Calculated properties

formula, space group, system, method, volume [Å³/atom], expt.
Ge₂Se₃Sn, Immm, -, DFT-PBE, 24.4, -
simple cubic elemental tin, -, -, MACE-MPA-0 (machine-learned potential), 29.2, Sn (I41/amd): volume = 27.05 Å³/atom (diffraction)
C₃SiSn, R3m, at 8 GPa, DFT (LDA), 11.1, -
perovskite SrTaNO2, I4/mcm, -, DFT-PBEsol, 12.8, -